Crystal & Space group & Method & Remark & Result & experiment \\
\hline
K3YF6 & P21/c & revPBE & - & lattice constant a 6.540 Å; lattice constant b 6.761 Å; lattice constant c 11.419 Å; cell angle β 124.47 degrees & a = 6.338, b = 6.543 Å (single crystal, single-crystal X-ray diffraction, on the paper's own axes) \\
divanadium carbide (V$_{2}$C) & Pbcn & DFT-HSE06 & - & lattice constant a 4.443 Å; lattice constant b 5.763 Å; lattice constant c 4.936 Å & a = 4.57, b = 5.742, c = 5.026 Å (diffraction, on the paper's own axes) \\
manganese(II) bromide (MnBr$_{2}$) & P$\bar{3}$m1 & vdW-DF3-opt2 & - & lattice constant a 3.817 Å; lattice constant c 6.177 Å & a = 3.868 Å (CdI2 type) \\
α-zirconium tungstate & - & HSEsol & - & lattice constant a 9.143 Å & a = 9.18 Å (cubic, 2 K, high-resolution powder diffraction) \\
δ-erbium(III) sulfide & P2$_{1}$/m & rVV10 & - & lattice constant a 10.142 Å; lattice constant b 4.001 Å; lattice constant c 17.643 Å; cell angle β 98.62 degrees & - \\
CrB-type yttrium monosilicide & Cmcm & DFT-PBEsol & - & lattice constant a 4.237 Å; lattice constant b 10.460 Å & a = 4.25 Å (on the paper's own axes) \\
monoclinic thallium gallium diselenide & - & RPBE & it relaxed far from the starting structure & lattice constant a 11.250 Å; lattice constant b 11.309 Å; lattice constant c 17.031 Å; cell angle β 100.19 degrees & a = 10.772, b = 10.771, c = 15.636 Å (monoclinic layered, literature crystal structure, on the paper's own axes) \\
K$_{2}$AgVS$_{4}$ (potassium silver vanadium sulfide) & Fddd & BEEF-vdW & - & lattice constant a 5.897 Å; lattice constant b 13.270 Å; lattice constant c 22.790 Å & a = 5.807, b = 12.939, c = 22.296 Å (diffraction, on the paper's own axes) \\
Ba$_{3}$InS$_{4}$Cl & I4/mcm & DFT (LDA) & - & lattice constant a 8.142 Å; lattice constant c 14.189 Å & a = 8.361, c = 14.381 Å (296 K, diffraction) \\
titanium dibromide (TiBr$_{2}$) & P$\bar{3}$m1 & AM05 & it relaxed far from the starting structure & lattice constant a 3.422 Å; lattice constant c 10.509 Å & a = 3.629, c = 6.492 Å (CdI2 type) \\
gadolinium monosilicide (GdSi) & Pnma & DFT-r2SCAN & - & lattice constant a 7.971 Å; lattice constant b 3.886 Å; lattice constant c 5.776 Å & a = 7.973, b = 3.858, c = 5.753 Å (diffraction, on the paper's own axes) \\
theta-Fe$_{4}$Al$_{13}$ & C2/m & revPBE & - & lattice constant a 15.510 Å; lattice constant b 8.073 Å; lattice constant c 12.493 Å; cell angle β 107.69 degrees & a = 15.495, b = 8.084, c = 12.491 Å (monoclinic, powder XRD, on the paper's own axes) \\
HoRh & Pm-3m & revTPSS & - & lattice constant a 3.364 Å & a = 3.377 Å (diffraction) \\
hexagonal Pd$_{2}$Ge & P$\bar{6}$2m & vdW-DF3-opt2 & - & lattice constant a 6.754 Å; lattice constant c 3.430 Å & a = 6.712, c = 3.408 Å (Fe2P type) \\
Nb4AlC3 & P63/mmc & OFR2 & - & lattice constant a 3.138 Å; lattice constant c 24.206 Å & a = 3.12, c = 24.12 Å (MAX phase) \\
boron carbide (B$_{4}$C) & Cm & BEEF-vdW & - & lattice constant a 8.778 Å; lattice constant b 5.609 Å; lattice constant c 5.060 Å; cell angle β 118.84 degrees & - \\